Computed values

| compound | space group | case | functional | remark | result | measured |
|---|---|---|---|---|---|---|
| RuPtNiSi6 | #44 | - | RPBE | - | density of states within about 0.2 eV of the Fermi level 0.269 states/eV per atom | - |
| tetragonal indium bismuthide | P4/nmm, #129 | - | PBE+D3(BJ) | doubtful | density of states at the Fermi level 0.199 states/eV per atom; mean Fermi velocity 7.556 10⁵ m/s | - |
| niobium tungsten oxide NbWO<sub>4</sub> | - | atomically thin sheet | DFT (PBEsol) | - | density of states within about 0.2 eV of the Fermi level 0.331 states/eV per atom | - |
| cubic WNiSrBaO<sub>6</sub> | F-43m, #216 | -1.6% axial strain in the [001] direction | PET-OMat-S (machine-learned potential) | - | energy relative to the unstrained cell 1.686 meV/atom; uniaxial stress, positive in tension -2.626 GPa | - |
| tetragonal barium titanium tin oxide Ba<sub>2</sub>TiSnO<sub>6</sub> | P4/mmm, #123 | - | DFT (PBE) | - | volume 13.8 Å³/atom | - |
| AlB2-type ZrB2 | P6/mmm | -3.6% biaxial strain in the (0001) plane | DFT (PBEsol) | - | density of states within about 0.2 eV of the Fermi level 0.092 states/eV per atom | - |
| monoclinic platinum palladium nickel germanide PtPdNi<sub>2</sub>Ge<sub>4</sub> | Pm, #6 | - | DFT (PBE) | doubtful: it includes the strain energy of another functional's geometry | formation energy -0.33 eV/atom | - |
| forsterite (magnesium orthosilicate) | Pnma, #62 | - | DFT (r2SCAN) | - | electron effective mass 0.42 m_e | - |
| V4AlC3 MAX phase | P63/mmc | - | DFT (PBE) | - | lattice constant a 2.926 Å; lattice constant c 22.81 Å; density 5.239 g/cm³; mean distance to the nearest neighbour 2.126 Å; shortest distance from C to its first shell of neighbours 1.999 Å; longest distance from C to its first shell of neighbours 2.096 Å | a = 2.93, c = 22.74 Å, density 5.16 g/cm³ (theoretical density from lattice parameters) |
| tetragonal copper indium oxide | P4mm, #99 | - | PW91 | doubtful: it includes the strain energy of another functional's geometry | formation energy -0.71 eV/atom | - |
| CoB | Pnma | -0.75% biaxial strain in the (001) plane | DFT (PBEsol) | - | volume 7.5 Å³/atom | unstrained CoB (Pnma): volume 7.86 Å³/atom (diffraction) |
| hexagonal Ti<sub>3</sub>SeS<sub>2</sub> | P-6m2, #187 | +0.5% axial strain in the [0001] direction | DFT (PBE) | - | lattice constant a 3.312 Å; lattice constant c 9.897 Å; density 5.062 g/cm³; mean distance to the nearest neighbour 2.506 Å; shortest distance from S to its first shell of neighbours 2.487 Å; longest distance from S to its first shell of neighbours 2.498 Å | - |
| Y3AlIn2N6 | P31m | - | DFT (PBE) | - | hole mass (harmonic mean over directions) 2.109 m_e | - |
| tetragonal LiBi intermetallic | P4/mmm, #123 | external pressure of 2 GPa | CHGNet 0.3.0 (machine-learned potential) | - | lowest optical phonon at the zone centre (negative if imaginary) 136.4 cm⁻¹ | - |
| tetragonal PtNi<sub>3</sub>CuAl<sub>3</sub> intermetallic | P4mm, #99 | - | DFT (LDA) | - | density of states within about 0.2 eV of the Fermi level 0.425 states/eV per atom | - |
| orthorhombic ordered Zr<sub>0.5</sub>Ti<sub>0.5</sub>Si<sub>2</sub> | Amm2, #38 | - | SCAN | - | density of states within about 0.2 eV of the Fermi level 0.207 states/eV per atom | - |
| YGaN2 | P3m1 | on the lattice of InGaN2 | HSEsol | - | theoretical smallest direct gap 2.934 eV | - |
| cubic perovskite lead titanate | - | starting symmetry: Pmmm | DFT (PBE) | - | energy relative to the P4mm structure 38.54 meV/atom | - |
| hexagonal CoRh intermetallic | P-6m2, #187 | at the lattice parameters of CoFe | DFT (PBEsol) | - | density of states within about 0.2 eV of the Fermi level 1.432 states/eV per atom; mean Fermi velocity 3.121 10⁵ m/s; spin polarisation near the Fermi level 26.74 %; largest spin moment on one atom 1.119 μB | - |
| trigonal TiWSSe<sub>3</sub> | P3m1, #156 | under biaxial strain of +2% in the (0001) plane | PBE+D3(BJ) | - | volume 20.4 Å³/atom | - |
| Hf2ZrNbO8 | R3m | - | SevenNet-0 (machine-learned potential) | - | bulk modulus 235 GPa | - |
| δ2-molybdenum mononitride | - | +1% [0001] uniaxial strain, lateral dimensions fixed | DFT (PBEsol) | without LO-TO splitting | highest zone-center phonon 565 cm-1 | - |
| orthorhombic indium gallium phosphide InGa<sub>2</sub>P<sub>3</sub> | Imm2, #44 | - | PET-OMat-S (machine-learned potential) | - | shear modulus (Hill average) 40.46 GPa; Young's modulus (Hill average) 101.6 GPa; Poisson's ratio (Hill average) 0.256; Vickers hardness (empirical estimate) 6.110 GPa; longitudinal speed of sound in a polycrystal 5.386 km/s; transverse speed of sound in a polycrystal 3.085 km/s | - |
| SnGe6C | P3m1 | +3% uniaxial strain along [0001], other dimensions held | DFT (r2SCAN) | - | mean distance to the nearest neighbour 2.319 Å; shortest distance from Ge to its first shell of neighbours 2.024 Å; longest distance from Ge to its first shell of neighbours 2.742 Å | - |